EAM (force field) predicts that Ti$_2$WCu$_6$ [P6/mmm] has a lowest zone-centre optic mode frequency (negative when imaginary) of -46.17 1/cm.
MACE-MPA-0 (machine-learned potential) predicts that TiCoSi [P-62m] (-1.5% biaxial strain in the (10-10) plane) has a ΔE vs. the undeformed cell of 5.410 meV/atom and a ⟨σ$_∥$⟩ (tension positive) of -4.606 GPa.
MS-B86bl gives Cd$_3$PtGa$_3$Ge$_2$ [P-62m] a volume per atom of 19.1 Å3/atom.
AM05 gives Mg$_4$VO$_5$ [I4/m] (spiral order, spins rotating in 120° steps) a magnetic moment per atom of 0.00 μB per atom.
TPSS predicts that Rb$_2$Cu$_2$TiS$_4$ [P4$_2$/mcm] ((001) biaxial strain, ε = +1%) has a computed lowest direct band-gap energy E$_{dir}$ of 2.006 eV.
PET-OMat-S (machine-learned potential) gives Sn$_5$Ge$_{10}$Pb [P3m1] ((0001) biaxial strain, ε = +1%) a volume per atom of 29.4 Å3/atom.
r²SCAN gives Ni$_2$AuBi [F-43m] a volume per atom of 16.5 Å3/atom.
TM gives CrB$_3$ [R-3m] (same cell size and shape as MoB$_3$) (remark: doubtful: the average over energy may be far from the value at the Fermi level itself, and can even change the other way) a near-Fermi-level density of states (DOS, window half-width ≈ 0.2 eV) of 0.468 states/eV per atom.
rev-vdW-DF2 gives antimony selenide iodide [Pnma] a volume per atom of 32.1 Å3/atom. When it is measured, the volume is 31.15 Å³/atom (diffraction).
rVV10 predicts that C$_{24}$H$_{16}$S$_2$ [P2$_1$] has a cell length a of 10.57 angstrom, a b of 7.507 angstrom, a unit-cell edge length c of 11.49 angstrom, a ρ of 1.460 g/cc, a mean nearest-neighbour (NN) spacing of 1.211 angstrom and a conventional unit-cell parameter β of 113.2 deg. In experiments on it, a = 11.686, b = 7.737, c = 10.674 Å (single crystal, 293 K, single-crystal X-ray diffraction, on the paper's own axes).
r²SCAN+D3(BJ) predicts that IrAg2Br6 [No. 148] (keeping the Ag2IrCl6 lattice) has a near-Fermi-level density of states (DOS, window half-width ≈ 0.2 eV) of 0.752 states/eV per atom, an isotropic shear modulus μ (Hill approximation) of 15.95 GPa, an E$_{Hill}$ of 44.27 GPa, a stiffness matrix element C11 of 91.86 GPa, a stiffness matrix element C12 of 60.62 GPa and a stiffness matrix element C13 of 52.20 GPa.
GGA-PBEsol gives Ni$_3$Au [P6$_3$/mmc] a polycrystalline transverse sound velocity of 2.134 km s⁻¹ and a Debye temperature (elastic) of 312.2 K.
N12 predicts that MnFeIn [Pnma] has a computed band gap of 0.00 eV.
optB88-vdW gives TiMn$_2$P$_2$ [I4/mmm] a near-Fermi-level density of states (DOS, window half-width ≈ 0.2 eV) of 0.952 states/eV per atom.
HISS gives SiH2Br2 [C2/c] (at 6 GPa) (remark: doubtful) a direction-averaged hole mass m$_h$ (harmonic mean) of 1.109 m_e.
DD-r²SCANH predicts that In2Al3As4Sb [Imm2] has a computed band gap of 1.50 eV.
r²SCAN gives tetragonal SrSnO3 [I4/mcm] (-3% biaxial strain in the (001) plane) a computed band gap of 3.06 eV. As measured, SrSnO3 (Pnma) has an optical gap of 3.88 eV (298 K, direct allowed, undoped sample, UV-visible absorption).
SevenNet-l3i5 (machine-learned potential) gives Mn$_3$Co [P6$_3$/mmc] (at p = 2 GPa) a bulk elastic modulus of 353 GPa.
GGA-PBEsol predicts that CoAl [P213] has a cell length a of 4.545 angstrom, a ρ of 6.080 g/cc, a mean nearest-neighbour (NN) spacing of 2.360 angstrom and a smallest separation between any cobalt atom and another atom of 2.360 angstrom. In the lab, CoAl (Pm-3m) shows a density of 6.04 g/cm³.
AM05 gives SrNiBr$_6$ [R-3] a formation energy from the elements of -1.11 eV per atom.
r²SCAN gives NiAg$_4$Al$_5$ [P3m1] ((0001) biaxial strain, ε = -1%) a cell length a of 2.851 angstrom, a unit-cell edge length c of 21.94 angstrom, a ρ of 6.719 g/cc, a mean nearest-neighbour (NN) spacing of 2.675 angstrom, a minimum first-shell distance around Al of 2.437 angstrom and a maximum distance from Al to its first-shell neighbors of 2.851 angstrom.
PET-MAD-S 1.6 (machine-learned potential) gives RbLiWO4 [P31c] a lowest zone-centre optic mode frequency (negative when imaginary) of -32.84 1/cm.
Stillinger-Weber (force field) gives Cd6S2Se3Te [Pm] a volume per atom of 27.7 Å3/atom.
r²SCAN+D3(BJ) gives W$_2$SnS$_6$ [P3m1] a formation energy from the elements of -0.64 eV per atom.
HSE06+D3(BJ) predicts that Cu$_2$N$_2$C$_2$SO [Pm] (remark: doubtful: it includes the strain energy of another functional's geometry) has a formation energy from the elements of -0.01 eV per atom.
r²SCAN predicts that LiLu$_2$NbO$_6$ [P2$_1$/c] ((010) biaxial strain, ε = -0.8%) has a ΔE vs. the undeformed cell of 0.786 meV/atom and a ⟨σ$_∥$⟩ (tension positive) of -1.371 GPa.
PBEsol+DMFT predicts that HfRhP [Pnma] has a largest long-lived d-shell local moment in the paramagnetic state of 0.022 Bohr magnetons, a largest instantaneous d-electron local moment of 1.189 Bohr magnetons and a quasiparticle mass enhancement of 1.044.
HSEsol predicts that C5H12N2S [P21/c] (at 1 GPa) (remark: doubtful) has an electron band mass of 3.08 m_e.
HSE predicts that WTiSn$_2$Se$_8$ [C2/m] (remark: doubtful: it includes the strain energy of another functional's geometry) has a formation energy from the elements of -0.51 eV per atom.
GGA-PBEsol predicts that HfZrO2Se2 [Pmm2] (at 2 GPa) has a computed lowest direct band-gap energy E$_{dir}$ of 0.671 eV.
PET-OMat-S (machine-learned potential) gives TlCu$_2$InCl$_6$ [R-3] (remark: without LO-TO splitting) a highest Γ-point phonon frequency of 267 1/cm.
r²SCAN gives orthorhombic TiNiSi [Pnma] (-2% [100] uniaxial strain) a near-Fermi-level density of states (DOS, window half-width ≈ 0.4 eV) of 0.484 states/eV per atom, a ΔE vs. the undeformed cell of 4.256 meV/atom and an applied uniaxial stress (σ > 0 for tension) of -5.094 GPa.